CaBF5 [Pmn21] by PBEsol => calculated band gap E_g 7.53 eV
orthorhombic LiO2I [No. 63] by LDA (remark: doubtful: it includes the strain energy of another functional's geometry) => formation energy -1.13 eV per atom
tetragonal Ti2Mn2VFeAl2 [No. 115] by PET-OMat-S (machine-learned potential) => Hill-averaged shear modulus G_H 67.31 GPa, VRH Young's modulus 171.2 GPa, C11 212.8 GPa, C12 61.01 GPa, C13 103.5 GPa, C33 165.7 GPa
tetragonal KLaSn2O6 [No. 121], +1% biaxial strain in the (001) plane by r2SCAN => perpendicular strain ε_⊥ along the (001) normal -0.695 %
orthorhombic Nb3Cu [No. 65], on the lattice of V3Cu by r²SCAN+rVV10 => calculated band gap E_g 0.00 eV
Pt4NiAl2Ru3 [Amm2] by PBEsol => formation energy -0.34 eV per atom
rhombohedral Sc2InB2N5 [No. 160], at 1.5 GPa by MACE-MPA-0 (machine-learned potential) => volume 12.4 Å^3/atom
trigonal NaCuCdS2 [No. 156], at 1.5 GPa by r²SCAN+rVV10 (remark: doubtful) => hole effective mass (harmonic mean over directions) 0.353 m_0
cubic NbCoNiAl [No. 215] by LDA (remark: doubtful) => density of electronic states g(E) within roughly 0.4 eV on either side of the Fermi level 0.847 states/eV per atom
hexagonal BaAlBO3F2 [No. 176], at 4 GPa by PBEsol => volume 11.5 Å^3/atom [experiment: BaAlBO3F2 (P63/m) at ambient pressure: volume 12.12 Å³/atom (diffraction)]
triclinic KRbSe2O8F2 [No. 1], -1% biaxial strain in the (010) plane by HSEsol => calculated direct band gap 5.196 eV
tetragonal Ru2Rh2Cu2AlGa [No. 99] by PET-OMat-S (machine-learned potential) => compression modulus 189 GPa
trigonal Hf3Ta2TiN6 [No. 156] by PBEsol+DMFT => long-time d-shell moment in the paramagnet (maximum over sites) 0.075 Bohr magnetons, largest equal-time local magnetic moment of any d shell 1.402 Bohr magnetons, quasiparticle mass renormalization 1.040
trigonal Zn3SiGe2C3S3 [No. 159] by LDA (remark: doubtful: it includes the strain energy of another functional's geometry) => formation energy -0.09 eV per atom
orthorhombic TbOF [No. 67], on the lattice of ErOF by PBEsol+U => largest local spin magnetic moment μ_spin 5.877 Bohr magnetons
tetragonal Ca2MgNi4Al3 [No. 115], -0.8% uniaxial strain along [001] by PET-OMAD-S (machine-learned potential) => strain energy E_s 0.122 meV/atom, tension-positive uniaxial stress -0.273 GPa
beta-PbO [No. 57] by r²SCAN+D3(BJ) => CBM effective mass 0.34 m_0
orthorhombic MoCo5 [No. 65] by PET-OMat-S (machine-learned potential) (remark: without LO-TO splitting) => top zone-centre optical mode 253 cm⁻¹
NaCl-type HgTe, at 4 GPa by PBEsol => calculated band gap E_g 0.00 eV [experiment: HgTe (zincblende, F-43m) at ambient pressure: band gap 0.0 eV (298 K, zero-gap, direct)]
orthorhombic Mo3ReS6Te2 [No. 44], +1.5% biaxial strain in the (010) plane, other dimensions held by r²SCAN+D3(BJ) => mean NN distance 2.462 Å, shortest bond length from Re to its first coordination sphere 2.410 Å, largest Re–ligand distance in the first coordination shell 2.410 Å
rhombohedral NbVRu3Sn2 [No. 160] by r2SCAN => volume 16.9 Å^3/atom
trigonal Hf4ZrSe8Te2 [No. 156], at 2 GPa by r²SCAN+rVV10 => lattice parameter along the a axis 3.759 Å, c-axis length 30.62 Å, density 7.497 g/cc, mean NN distance 2.685 Å, shortest bond length from Hf to its first coordination sphere 2.636 Å, largest Hf–ligand distance in the first coordination shell 2.859 Å
Ca2LuRuO6 [C2/m] by HSE06 => largest local spin magnetic moment μ_spin 2.211 Bohr magnetons
PbCd3SeTe3 [Pmm2], +1% biaxial strain in the (001) plane by PBEsol => strain energy E_s 0.547 meV/atom, direction-averaged in-plane stress σ_ip (positive for tension) 0.282 GPa
L12 Fe3Ga [Pm-3m], -1.5% uniaxial strain along [111] by PBEsol => volume 11.5 Å^3/atom [experiment: unstrained Fe3Ga (Pm-3m): volume 12.67 Å³/atom (diffraction)]
rhombohedral CoPd3Fe3 [No. 160] by PBEsol => density of electronic states g(E) within roughly 0.2 eV on either side of the Fermi level 0.985 states/eV per atom, spin polarization near the Fermi level -67.18 %, largest local spin magnetic moment μ_spin 2.949 Bohr magnetons
triclinic ZnIn3AsTe4 [No. 1], P1 order with 44% unlike pairs by PBEsol => volume 31.8 Å^3/atom
RbKNaAs [P63mc] by PBEsol => Hill-averaged shear modulus G_H 9.54 GPa, VRH Young's modulus 23.81 GPa, C11 32.32 GPa, C12 11.14 GPa, C13 9.00 GPa
orthorhombic Rb8AgAuBr6 [No. 71] by PET-OMAD-S (machine-learned potential) (remark: without LO-TO splitting) => top zone-centre optical mode 89 cm⁻¹
triclinic Ag2CuPO4 [No. 1], +0.8% uniaxial strain along [001] by r2SCAN => hole effective mass (harmonic mean over directions) 2.695 m_0, strain energy E_s 0.075 meV/atom, tension-positive uniaxial stress 0.455 GPa
tetragonal CaBiSe2F [No. 129] by AM05 (remark: doubtful: it includes the strain energy of another functional's geometry) => formation energy -1.77 eV per atom
W5MoN6 [P3m1], -1% biaxial strain in the (0001) plane by HSE06 => calculated band gap E_g 0.00 eV